Task: estimate the HSE06 result for Sr8AgBi5 in I-4.
Answer: calculated electronic band gap 1.12 eV

Task: estimate the HSE06 result for monoclinic Mn1 Na1 O4 Rb2 in P21/m, No. 11.
Answer: calculated electronic band gap 3.63 eV

Q: What does HSE06 give for orthorhombic antiperovskite Ca3GeO in Pnma, No. 62?
A: The calculated electronic band gap is 0.68 eV.
Experiment gives Ca3GeO (Imma) an optical gap of 0.8 eV (from a Tauc plot for a direct gap, at room temperature, by diffuse reflectance, on a pressed powder).

Q: What does r2SCAN+rVV10 give for rhombohedral Al1 Ba1 Pd1 Sr1 in R3m, No. 160?
A: The calculated electronic band gap is 0.00 eV.